Calculated properties

At the DFT-r2SCAN level, tetragonal yttrium orthovanadate (YVO4) in #141 shows a volume per atom of 13 Å^3/atom. In the lab, it shows a volume of 13.28 Å³/atom (diffraction). According to DFT-HSE06, trigonal NaLu2HF6 in #143 has a volume per atom of 12 Å^3/atom. According to r²SCAN+U, NaMn2O4 in Cmcm has a volume per atom of 10 Å^3/atom. At the DFT-PBE level, tetragonal Cs2Tl2Bi in #87 shows a volume per atom of 53 Å^3/atom. According to DFT-r2SCAN, monoclinic Ba2BeF6 in #15 has a volume per atom of 16 Å^3/atom. At the r²SCAN+U level, tetragonal Cs2KNiF6 in #139 shows a volume per atom of 18 Å^3/atom. At the DFT-PBE level, orthorhombic CaPt in #63 shows a volume per atom of 23 Å^3/atom. At the r²SCAN+rVV10 level, Li2HgSe2 in P3m1 shows a volume per atom of 21 Å^3/atom. At the r²SCAN+rVV10 level, tetragonal BaMn2Ge2 in #139 shows a volume per atom of 22 Å^3/atom. At the r²SCAN+rVV10 level, orthorhombic CsLaMnSe3 in #63 shows a volume per atom of 33 Å^3/atom. At the r²SCAN+U level, rhombohedral AlCrO3 in #155 shows a volume per atom of 9 Å^3/atom. At the r²SCAN+rVV10 level, cubic Ba2SbCl in #225 shows a volume per atom of 34 Å^3/atom.